We ran GGA-PBEsol on NiAs-type PtPb and found that its theoretical band-gap energy is 0.00 eV.
We ran LDA on Heusler Ru<sub>2</sub>FeSn(110) surface (8.7 Å film) and found that its mean density of states in a window of roughly ±0.2 eV centred on E<sub>F</sub> is 1.142 states/eV per atom, its degree of spin polarisation around E<sub>F</sub> is 16.35 % and its maximum spin magnetic moment on a single atom is 2.799 Bohr magnetons.
When face-centered cubic Sr is calculated with HSE, the theoretical band-gap energy is 0.00 eV. Experimentally, it has a band gap of 0 eV (a metal, no gap).
When a neutral Ti-on-Ta antisite in Ta3TiC4 (Pm-3m) (32-atom cell, from the pure elements) is calculated with GGA-PBE, the formation energy E<sub>f</sub> is -0.72 eV.
When Nb<sub>3</sub>Zr<sub>2</sub>N<sub>5</sub> (C2/m) is calculated with SevenNet-0 (machine-learned potential), the bulk modulus is 276 GPa.
We ran PBE+D3(BJ) on a sheet of Bi2SSeTe (R3m) (1 layer) and found that its nearest-neighbor distance averaged over all atoms is 2.894 Å, its distance between the outermost atomic planes is 7.198 Å and its a is 4.166 Å.
We ran GGA-PBE on Cu<sub>3</sub>Ru (Pm-3m) and found that its mean density of states in a window of roughly ±0.4 eV centred on E<sub>F</sub> is 0.942 states/eV per atom.
When Ti<sub>2</sub>VMoN<sub>2</sub>(100) surface (Imm2) (8.0 Å film) is calculated with GGA-PBEsol, the theoretical band-gap energy is 0.00 eV.
We ran HSE06@PBE on the (010) surface of GaAl2P3 (Cc) (17.5 Å film) and found that its electron affinity is 4.19 eV.
We ran GGA-PBEsol on a two-dimensional structure of TaNI (P3m1) (1 layer) and found that its workfunction is 3.54 eV.
When TiWSi<sub>4</sub> (Amm2) is calculated with GGA-PBEsol, the cell volume per atom is 13.8 Å³/atom.
When ordered Bi<sub>2</sub>S<sub>0.5</sub>Se<sub>1.5</sub>Te (C2/m) is calculated with PBE+D4, the cell volume per atom is 29.9 Å³/atom.
We ran r²SCAN on PbGeSi (Cm) and found that its average distance d<sub>avg</sub> from Pb to the 4 nearest atoms is 2.749 Å.
We ran GGA-PBE on rutile HfO<sub>2</sub> and found that its cell volume per atom is 12.9 Å³/atom. As measured, HfO2 (P21/c) has a volume of 11.53 Å³/atom (diffraction).
We ran SevenNet-l3i5 (machine-learned potential) on NbMoN<sub>2</sub> (Pmm2) and found that its bulk modulus is 314 GPa.
We ran PBE+D3(BJ) on substitutional arsenic on the sulfur site in MgIn<sub>2</sub>S<sub>4</sub> (I4<sub>1</sub>/amd) (1 in 16) and found that its theoretical widest gap in the density of states around E<sub>F</sub> is 1.028 eV and its theoretical energy separation between the highest filled and lowest empty states is 0.000 eV.
We ran GGA-PBEsol on substitutional zinc on the cobalt site in Heusler TiCo<sub>2</sub>Sn (1 in 16) and found that its a is 6.025 Å, its ⟨d⟩ from the doped site to its 8 NNs is 2.657 Å and its relative change in volume per atom is 1.087 %.
When a neutral interstitial carbon atom in Hf<sub>2</sub>ZrNbN<sub>4</sub> (Cmmm) (32-atom cell, from the pure elements) is calculated with GGA-PBEsol, the formation energy E<sub>f</sub> is 6.92 eV.
We ran r²SCAN+rVV10 on a two-dimensional structure of Fe<sub>2</sub>PCl (P4mm) (2 layers) (remark: doubtful) and found that its theoretical band-gap energy is 0.00 eV.
We ran GGA-PBEsol on Ti<sub>6</sub>InSn (P-6m2) and found that its cell volume per atom is 17.4 Å³/atom.
We ran GGA-PBEsol on the (010) surface of VWSi4 (Cmmm) (15.6 Å film) and found that its workfunction is 4.36 eV.
When a neutral hafnium vacancy in TiHf<sub>2</sub>NbO<sub>8</sub> (C2/m) (36-atom cell) is calculated with LDA, the mean density of states in a window of roughly ±0.4 eV centred on E<sub>F</sub> is 0.160 states/eV per atom.
We ran LDA on fcc Ti(001) surface (12.3 Å film) and found that its workfunction is 4.06 eV. Experiment gives Ti (P63/mmc) a work function of 4.33 eV.
We ran AM05+U on FeAlO<sub>3</sub> (R32) and found that its maximum spin magnetic moment on a single atom is 4.232 Bohr magnetons.
When the (10-10) surface of HfSi (P63/mmc) (9.6 Å film) is calculated with GGA-PBEsol, the surface energy σ is 1.52 J/m^2.
When zinc-blende MgO(110) surface (9.8 Å film) is calculated with r²SCAN+D4, the ionisation energy is 5.80 eV. Experimentally, MgO (Fm-3m) has an ionisation energy of 6.7 eV (MIES).
We ran GGA-PBE on a neutral tungsten vacancy in Hf<sub>2</sub>WTiC<sub>4</sub> (C2/m) (32-atom cell, from the pure elements) and found that its formation energy E<sub>f</sub> is 5.56 eV.
When ordered HgS<sub>0.5</sub>Se<sub>0.5</sub> (P3m1) is calculated with AM05, the theoretical energy separation between the highest filled and lowest empty states is 0.000 eV.
When a neutral Al-on-Ga antisite in GaAlO3 (R3c) (40-atom cell, from the pure elements) is calculated with optB88-vdW (remark: doubtful: it includes the strain energy of another functional's geometry), the formation energy E<sub>f</sub> is -3.40 eV.
We ran rev-vdW-DF2 on a neutral niobium vacancy (next to 2 As and 4 P) in ordered NbAs<sub>0.5</sub>P<sub>0.5</sub> (Imm2) (under -0.75% of biaxial strain in the (001) plane ({001} on the underlying tetragonal axes), 36-atom cell) and found that its mean density of states in a window of roughly ±0.4 eV centred on E<sub>F</sub> is 0.451 states/eV per atom.
When Ag<sub>2</sub>Al<sub>3</sub> (C2/m) is calculated with GGA-PBE, the cell volume per atom is 17.2 Å³/atom.
When the (11-20) surface of InAlPAs (R3m) (6.1 Å film) is calculated with GGA-PBE (remark: doubtful: it includes the strain energy of another functional's geometry), the surface energy σ is 0.62 J/m^2.